Calculated properties

| crystal | space group | system | functional | remark | result | experiment |
|---|---|---|---|---|---|---|
| Cu2Ag4ZnO8 | I4/mmm | - | r2SCAN | - | density of electronic states g(E) within roughly 0.4 eV on either side of the Fermi level 0.448 states/eV per atom | - |
| Sr₂Ni₆Sn | C2/m, monoclinic | - | PBEsol | - | bulk elastic modulus 96 GPa | - |
| InVO₄-I | - | - | HISS | - | calculated largest eigenvalue gap in the neighborhood of the Fermi level 5.534 eV; calculated occupied-unoccupied gap 5.534 eV | - |
| InAl₃P₃As | Pmm2, orthorhombic | neutral P on the In site, 32-atom host supercell | PBEsol+D3(BJ) | - | calculated largest eigenvalue gap in the neighborhood of the Fermi level 0.404 eV | - |
| AsSBr | P2₁/m, monoclinic | two-dimensional structure, number of layers: 1 | HISS | - | valence band maximum below the vacuum level 7.05 eV | - |
| Al₂MoW₄ | R3̄m, rhombohedral | - | r2SCAN | - | cell volume per atom 15.6 Å^3/atom | - |
| ScZr₄Co₅(101) | P4/mmm, tetragonal | 9.2 Å thick layer | PBEsol | - | magnetic moment per atom 0.19 μB/atom | - |
| GaSb | - | Te substitutional on Sb, 1 out of 16 | r2SCAN | - | calculated largest eigenvalue gap in the neighborhood of the Fermi level 0.277 eV; calculated occupied-unoccupied gap 0.000 eV | undoped GaSb (zinc blende, F-43m): band gap 0.81 eV (0 K, temperature-dependent photoluminescence) |
| Ti2Ir3Sn2 | R3m | (11-20) surface, 6.6 Å film | HSE06 | doubtful: it includes the strain energy of another functional's geometry | surface formation energy 1.54 J/m^2 | - |
| Mo₅CuAl₂ | P4̄m2, tetragonal | - | r2SCAN | - | cell volume per atom 15.0 Å^3/atom | - |
| BaSrTi2O6 | R3m | - | RPA@r2SCAN | - | E_f -3.38 eV per atom | - |
| Ca₂Pd₃Au | R3̄m, rhombohedral | neutral interstitial H atom, 24-atom host supercell, chemical potentials taken from the elemental phases | r2SCAN | - | energy of formation 0.07 eV | - |
| bct Sn(001) | I4/mmm, tetragonal | 16.9 Å thick layer | HSE06 | - | density of electronic states g(E) within roughly 0.2 eV on either side of the Fermi level 0.427 states/eV per atom | - |
| Rb₂TiF₅(100) | Immm, orthorhombic | 10.0 Å thick layer | HSE06 | - | valence band maximum below the vacuum level 3.31 eV | - |
| Pt5In2Ga | Pbam | - | LDA | - | density of electronic states g(E) within roughly 0.4 eV on either side of the Fermi level 0.321 states/eV per atom | - |
| Sc4Zn3Al | R-3m | (11-20) surface, 4.7 Å film | PBEsol | - | WF 3.62 eV | - |
| La₃Y₂LuO₉ | P3m1, trigonal | - | MACE-MPA-0+D3(BJ) (machine-learned potential) | - | E_f -3.44 eV per atom | - |
| NbWS₂Se₂ | C2/m, monoclinic | two-dimensional structure, number of layers: 1 | mTASK | - | density of electronic states g(E) within roughly 0.2 eV on either side of the Fermi level 0.399 states/eV per atom | - |
| Rh3Co4 | I4/mmm | Ni substituting for Co (site 2 of 2), 1 in 20 | PBEsol | - | lattice constant a 2.604 Å; c-axis length 24.55 Å; average distance from the impurity site to the 12 nearest atoms 2.538 Å; per-atom volume change ΔV/V0 0.034 % | - |
| Al2NP | Cm | (010) surface, 3.5 Å film | HISS | doubtful: it includes the strain energy of another functional's geometry | surface formation energy 0.76 J/m^2 | - |
| VSe₂H | R3m, rhombohedral | two-dimensional structure, 5 layers thick | LDA | doubtful | electron affinity (EA) 4.62 eV | - |
| tetragonal Mo5Si3 | I4/mcm | Al substituting for Si (next to 8 Mo and 2 Si), 1 in 18 | PBEsol | - | energy of substitution 0.77 eV | - |
| Sc₂PBi(112̄0) | R3m, rhombohedral | 7.4 Å thick layer | PBEsol | doubtful: this method may have relaxed the cell to another structure than the given one | WF 3.67 eV | - |
| SrLaAgIn(110) | F4̄3m, cubic | 5.5 Å thick layer | r2SCAN+SOC | - | calculated energy band gap 0.00 eV | - |
| MoPd8 | I4/mmm | (100) surface, 8.2 Å film | r2SCAN | - | WF 4.86 eV | - |
| CuAg₂O | C2/m, monoclinic | - | r2SCAN | - | E_f -0.16 eV per atom | - |
| K8BC7 | P2 | far pair | PBEsol | - | net spin magnetic moment per cell 2 μB; max. atomic spin moment ms 0.174 μB; defect pairing energy (negative when pairing is favourable) 0.002 eV | - |
| Ru5Co7 | P3m1 | Mn substituting for Co (site 1 of 7), 4.76% Mn | PBEsol | doubtful | density of electronic states g(E) within roughly 0.4 eV on either side of the Fermi level 1.111 states/eV per atom; spin polarization near EF -15.03 %; net spin magnetic moment per cell 23.57 μB; max. atomic spin moment ms 1.869 μB | - |
| FrCuCl3 | C2/c | Br substituting for Cl (5-fold site), 1 in 18 | r2SCAN+rVV10 | - | net spin magnetic moment per cell 6 μB; max. atomic spin moment ms 0.583 μB | - |
| Au₃Sb₂ | P2₁/c, monoclinic | Ag substitutional on Au (6-fold site), 1 out of 18 | PBEsol | - | lattice constant a 4.389 Å; cell length b 7.959 Å; c-axis length 6.946 Å; average distance from the impurity site to the 6 nearest atoms 2.715 Å; per-atom volume change ΔV/V0 -0.071 % | - |
| PdSn | Pnma | (110) surface, 9.9 Å film | rev-vdW-DF2 | - | WF 4.57 eV | - |
| Ti₂MoSb(110) | P4/mmm, tetragonal | 4.8 Å thick layer | r2SCAN | - | density of electronic states g(E) within roughly 0.2 eV on either side of the Fermi level 1.093 states/eV per atom | - |